Computed values

CdMnS₂ (Cm), -2.4% axial strain in the [010] direction / DFT-PBEsol / calculated Eg: 1.19 eV; vs measured: unstrained Mn0.5Cd0.5S (alloy): optical gap 2.24 eV (powder, direct-gap plot, (αhν)^2, diffuse reflectance Tauc plot)
Al₂PAs (R3m) / HSE06@PBE / calculated Eg: 2.10 eV
HfTiO4 (I-4m2), at 5 GPa / GW (G₀W₀@PBE) / calculated Eg: 4.08 eV; vs measured: HfTiO4 (orthorhombic, Pbcn): optical gap 3.42 eV (film, annealed, indirect allowed transition, XPS Hf:Ti 0.38:0.62, optical absorption)
metacinnabar (mercuric sulfide) / PBE+D3 / calculated Eg: 0.00 eV; vs measured: HgS (F-43m): optical gap 0.54 eV (film, absorption edge from transmission and reflection)